Calculated properties

FePt4 (I4/m), (100)-oriented surface, film 6.1 angstroms in thickness; PBEsol+SOC; workfunction: 5.2 eV
Sb6Se2Te7 (Cm), Te_Se^0 defect (6-fold site), pure-element reservoirs, 45-atom supercell; DFT (LDA) (remark: doubtful: it includes the strain energy of another functional's geometry); E_f: 0.2 eV
CoO3Pt (Cmmm); LDA+SOC; DOS near EF (about ±0.4 eV): 0.657 states/eV per atom; maximum local spin moment: 2.435 μB; maximum absolute local orbital moment: 0.253 μB
AgBaGa3 (I4mm), (100)-oriented surface, film 4.5 angstroms in thickness; DFT (LDA) (remark: doubtful); DOS near EF (about ±0.2 eV): 0.665 states/eV per atom
AlAuZr (F-43m); DFT-HSE06; bulk elastic modulus: 128 GPa
ordered GeS0.4Se0.4Te0.2 (R3m), (11-20)-oriented surface, film 7.8 angstroms in thickness; HSE12+SOC; theoretical energy gap: 1.6 eV
NpS2 (P4/nmm); DFT-PBEsol; cell length a: 3.856 Å; lattice parameter c: 7.456 Å
ordered Zr0.75Ti0.25S2, V_S^0 defect (next to 3 Zr) in a sheet, 36-atom simulation cell; r²SCAN+D3(BJ)-ATM (remark: doubtful: the moment doesn't fit the electron count, so bands are partly filled on this k-mesh); net spin magnetic moment per cell: 1.5 μB; maximum local spin moment: 0.278 μB
I6KMnSb (P312), (11-20)-oriented surface, film 11.3 angstroms in thickness; HISS; theoretical energy gap: 3.1 eV
Sr3SSe2 (P-3m1), (11-20) surface, 4.3 Å film; DFT-HSE06; theoretical minimum direct energy gap: 3.287 eV
AuBa3 (Cmcm); DFT-r2SCAN; formation enthalpy: -0.4 eV atom⁻¹
FeNi2 (Cmcm), (001)-oriented surface, film 3.5 angstroms in thickness; DFT-HSE06 (remark: doubtful: the cells may be in different spin or electronic states, so their differences needn't come from the stated change); DOS near EF (about ±0.2 eV): 0.221 states/eV per atom; spin polarisation near the Fermi level: 11.59 %; maximum local spin moment: 3.364 μB
hexagonal zinc indium sulfide (P63mc), ultrathin sheet, 2 ML; rev-vdW-DF2; cleaving energy: 0.6 J/m2
AuPd3Sb8 (R-3); PET-OMAD-S (machine-learned potential); volume: 23 Å³ per atom
nickel (Ni) (R-3m), (10-11)-oriented surface, film 10.5 angstroms in thickness; HISS (remark: doubtful: the cells may be in different spin or electronic states, so their differences needn't come from the stated change); workfunction: 4.4 eV [experimental value: Ni (Fm-3m): work function 5.03 eV (polycrystal, thermionic)]
NiPt3Ta (C2/c), (001)-oriented surface, film 6.7 angstroms in thickness; DFT-r2SCAN; average distance from each atom to its closest neighbor: 2.633 Å; distance between the top and bottom atomic planes of the slab: 4.522 Å; smallest interatomic separation: 2.609 Å
FFeO3Te (P21/c), Cu_i^0 defect, 48-atom simulation cell; DFT-PBEsol (remark: not the ground state); net spin magnetic moment per cell: 39 μB; maximum local spin moment: 3.848 μB
Yb4Rh7As6 (Im-3m), neutral Yb vacancy, 34-atom cell, from the pure elements; DFT-PBEsol (remark: doubtful); E_f: 3.3 eV
NiSn4 (P4/nbm); HSE03; DOS near EF (about ±0.2 eV): 0.450 states/eV per atom
double perovskite AgAuCl6Cs2 (I4/mmm); DFT-HSE06; hole effective mass (harmonic mean over directions): 0.568 m_e
forsterite (magnesium orthosilicate) (Pnma); DFT-r2SCAN; volume: 10 Å³ per atom [experimental value: volume 10.34 Å³/atom (296 K, diffraction)]
δ′-niobium nitride, As_Nb defect, 1 out of 24; rev-vdW-DF2; DOS near EF (about ±0.4 eV): 0.224 states/eV per atom
FeIr2Ni (I-4m2), (100) surface, 5.5 Å film; DFT-r2SCAN; theoretical energy gap: 0.0 eV
CMn2Sc2Si2 (I4/mmm); DFT-r2SCAN; spin polarisation near the Fermi level: 4.23 %; maximum local spin moment: 1.009 μB